Simulation summary

* HfGeO4 (P2/c), (001) surface, 4.9 Å film: HSEsol theoretical direct gap Eg,dir 4.284 eV
* Zn3SSeTe (11-20) (P3m1), film thickness 8.2 Å: DFT (PBEsol) theoretical direct gap Eg,dir 1.742 eV
* AlPS4 (aluminum thiophosphate) (I-4), (100) surface plane, film thickness 5.5 Å: HSEsol theoretical direct gap Eg,dir 4.059 eV
* c-boron nitride (110), film thickness 16.6 Å: PBE0@PBE theoretical direct gap Eg,dir 5.279 eV; vs measured: BN (hexagonal (h-BN), P63/mmc): smallest direct gap = 6.45 eV (film, doped, 300 K, photocurrent excitation spectroscopy)